C6H9IS3 (P-1): theory against experiment

### Volume
| source | value | notes |
|---|---|---|
| r2SCAN+rVV10 | 13.44 Å³/atom | calculated |
| experiment | 13.87 Å³/atom | 200 K, diffraction |